Calculated properties

| Formula | Symmetry | System | Method | Volume [Å^3/atom] | experimental value |
|---|---|---|---|---|---|
| TlAlTi₂S₆ | Pmm2, #25 | - | DFT (PBEsol) | 24.1 | - |
| rutile ruthenia | - | -1.2% biaxial strain in the (001) plane | GFN1-xTB (tight binding) | 10.4 | unstrained RuO2 (P42/mnm): volume 10.45 Å³/atom (diffraction) |
| rock-salt magnesium monosulfide | Fm3̄m, #225 | +2% biaxial strain in the (001) plane | DFT-LDA | 17.4 | unstrained MgS (Fm-3m): volume 17.61 Å³/atom (diffraction) |
| PbSb₂S₂Te₂ | R3m, #160 | - | DFT-LDA | 26.8 | - |
| NbSiO₄ | Cmmm, #65 | at 6 GPa | DFT (PBE) | 9.7 | - |
| GeSnO₃ | Pm3̄m, #221 | - | SevenNet-l3i5 (machine-learned potential) | 13.1 | - |
| BC₂N | P222₁, #17 | at 2 GPa | DFT (PBE) | 5.9 | - |
| BaNiF₄ (barium nickel tetrafluoride) | Cmc2₁, #36 | +0.75% uniaxial strain along [100] | DFT (PBEsol) | 14.3 | unstrained BaNiF4 (Cmc21): volume 14.59 Å³/atom (296 K, diffraction) |
| MgZn₂SSe₂ | P3̄m1, #164 | - | PET-OMat-S (machine-learned potential) | 19.0 | - |
| Al₂NBr | P6̄m2, #187 | - | DFT-LDA | 18.4 | - |
| fluorite-type PtSn₂ | - | - | r2SCAN meta-GGA | 22.7 | volume 22.19 Å³/atom (diffraction) |
| In₂PAs | P4̄m2, #115 | - | r2SCAN meta-GGA | 27.1 | - |
| fluorite-type platinum dialuminide | - | - | TPSS | 17.3 | volume 17.20 Å³/atom (diffraction) |
| CuNiSeTe | R3m, #160 | at 12 GPa | PW91 | 16.4 | - |
| LaYTi₂S₆ | Fm3̄m, #225 | - | DFT (PBEsol) | 19.8 | - |
| Ru₄Cu₃Al₃ | C2/m, #12 | - | DFT (PBEsol) | 12.8 | - |
| cubic lead(II) zirconate | Pm3̄m, #221 | - | optB88-vdW | 14.5 | PbZrO3 (Pbam): volume 14.27 Å³/atom (100 K, diffraction) |
| Hf₃Ti₃N₄O₆ | Cm, #8 | +2.4% biaxial strain in the (001) plane | DFT (PBEsol) | 12.9 | - |
| Ba₂SrTi₃O₉ | Cmmm, #65 | +2.4% uniaxial strain along [100] | rigid-ion Morse (force field) | 12.7 | - |
| InGaZnO₄ (indium gallium zinc oxide) | R3m, #160 | -0.5% uniaxial strain along [11-20] | SevenNet-l3i5 (machine-learned potential) | 12.1 | - |
| cubic ruthenium ditelluride | - | - | PET-OMat-S (machine-learned potential) | 22.4 | volume 21.75 Å³/atom (diffraction) |
| HfTiV₂O₈ | Cmm2, #35 | - | DFT (PBEsol) | 10.5 | - |
| Cd₂HgZnTe₄ | P3m1, #156 | P3m1 order with 30% unlike pairs | r2SCAN meta-GGA | 33.6 | - |
| AgCuCoGe | F4̄3m, #216 | at 10 GPa | DFT (PBEsol) | 12.4 | - |